DFT results

[GGA-PBEsol] Au8AgSi2 (C2/m): formation energy = 0.0 eV/atom
[rev-vdW-DF2] Mo2Se3Te (P-6m2): formation energy = -0.6 eV/atom
[SevenNet-l3i5 (machine-learned potential)] ZrTa2WC4 (C2/m): formation energy = -0.5 eV/atom
[MACE-MPA-0 (machine-learned potential)] cubic Nb6GeSb (No. 200): formation energy = -0.3 eV/atom
[AM05] tetragonal Al4NiAgRu2 (No. 99) (remark: doubtful: it includes the strain energy of another functional's geometry): formation energy = -0.5 eV/atom
[r2SCAN meta-GGA] orthorhombic VTiO4 (No. 47) (remark: doubtful: it includes the strain energy of another functional's geometry): formation energy = -3.0 eV/atom
[HSE06 hybrid DFT] Ti6PdSn (P3) (remark: doubtful: it includes the strain energy of another functional's geometry): formation energy = -0.4 eV/atom
[r²SCAN+rVV10] rhombohedral GeBi2Te4 (No. 166), R-3m order with 20% unlike pairs: formation energy = -0.2 eV/atom; vs lab value: GeBi2Te4 (alloy, R-3m): formation enthalpy = -114 kJ/mol (quantitative DTA)
[PET-OMat-S (machine-learned potential)] rhombohedral V6Fe7 (No. 166): formation energy = -0.1 eV/atom
[SCAN] hexagonal GeSSe (No. 186) (remark: doubtful: it includes the strain energy of another functional's geometry): formation energy = -0.2 eV/atom
[r2SCAN meta-GGA] tetragonal Ga4Cu3PdBa2 (No. 115): formation energy = -0.4 eV/atom
[LAK] Na3AsS4 (I-42m) (remark: doubtful: it includes the strain energy of another functional's geometry): formation energy = -0.9 eV/atom
[PET-MAD-S 1.6 (machine-learned potential)] cubic Cu4YLi (No. 216): formation energy = -0.2 eV/atom
[PET-OMAD-S (machine-learned potential)] monoclinic Bi3In4PS4 (No. 8): formation energy = -0.3 eV/atom
[r²SCAN+rVV10] trigonal Ag3NiBa2Si2 (No. 156): formation energy = -0.2 eV/atom
[r2SCAN meta-GGA] rhombohedral Mg4HgS2Te3 (No. 160): formation energy = -1.0 eV/atom